W3Se5S, 2D sheet, +0.5% biaxial strain in its plane; revPBE; strain energy 0.593 meV atom⁻¹; average in-plane stress σ_2D (+ tensile, − compressive) 0.706 N/m
ordered Hf0.4Zr0.6O2 (R-3m); SevenNet-l3i5 (machine-learned potential); single-crystal elastic constant C44 146.5 GPa; Poisson's ratio ν_H in the Hill approximation 0.318; polycrystalline longitudinal sound velocity 6.874 km/s; transverse acoustic velocity v_T in polycrystalline form 3.553 km/s; Debye characteristic temperature from elastic data 529.5 K
FeS, sheet; GGA-PBE; workfunction 4.87 eV
AlAs; PBE+D3(BJ); volume per atom 22.8 Å^3/atom; vs observed: volume = 22.67 Å³/atom (diffraction)